Li2CdSnSe4 (Pmn21) | r2SCAN+rVV10 | crystal density: 4.51 g/cm^3 | formation energy with respect to competing phases: -20 meV/atom | cohesive energy E_c: 3.27 eV/atom; vs measured: Li2CdSnSe4 (orthorhombic): density = 4.511 g/cm³ (calculated from X-ray cell)
GaZrTe (I4/mmm, No. 139) | r2SCAN+rVV10 | crystal density: 7.45 g/cm^3 | formation energy with respect to competing phases: 40 meV/atom | cohesive energy E_c: 4.66 eV/atom | N(E_F): 0.31 per eV per atom
chromium dichloride (CrCl2) (P2_1/c, No. 14) | r2SCAN+rVV10 | calculated band gap: 1.29 eV
AcInGe(11-22) (P3m1, No. 156) | DFT-r2SCAN | surface formation energy: 0.79 J/m^2
AcPt(110) (Pm-3m, No. 221) | DFT-PBE | surface formation energy: 0.65 J/m^2
Hf12Ti9Mo4Sn15 (P-31m, No. 162) | DFT (LDA) | total magnetic moment per atom: 0.00 μB per atom
Ni3As2Se2(0001) (P-3m1, No. 164), treated as non-magnetic | DFT-r2SCAN | WF: 5.27 eV
BaNiP(10-11) (P6_3/mmc, No. 194), treated as non-magnetic | DFT-PBE | surface formation energy: 0.76 J/m^2
+0.5% strained Ge(111) with a mixed 2:1 CH3/H termination | DFT-PBEsol (remark: counted from the hydrogen-terminated face) | Δ(surface stress): 0.0149 N/m
ditellurium iodide (Te2I) (P4/nmm, No. 129), compare: structure | DFT (LDA) | volume V calculated within the local density approximation (LDA): 35.28 Å3/atom | energy of formation ΔE_f (DFT-LDA): 0.007 eV/atom; vs measured: Te2I (Pnma): volume = 35.98 Å³/atom (diffraction)
titanium monosulphide (TiS) (P-6m2, No. 187) | DFT-r2SCAN | cell volume per atom: 14.8 Å3/atom; vs measured: TiS (R-3m): volume = 14.86 Å³/atom (diffraction)
Cd(bipyridine)[Pt(CN)4] | VASP (PBE-D3) | SO2 binding strength: 64.3 kJ mol⁻¹ | N2O binding strength: 29.6 kJ mol⁻¹ | ρ_calc: 1.33 g/cm^3 | restricting pore diameter: 4.3 Å
A-type dicerium trioxide | DFT-r2SCAN | cell volume per atom: 15.8 Å3/atom; vs measured: Ce2O3 (P321): volume = 15.80 Å³/atom (diffraction)
Zr2BBr2 (R-3m, No. 166) | rev-vdW-DF2 | calculated band gap: 0.00 eV
C14 Laves phase Mg2Cu3Si(0001) | DFT-r2SCAN | surface formation energy: 1.52 J/m^2
KMgP (P4/nmm, No. 129) | diffusion Monte Carlo on cohesion (with LDA's fixed nodes, against r2SCAN+rVV10) | DMC correction to E_coh: -0.18 eV/atom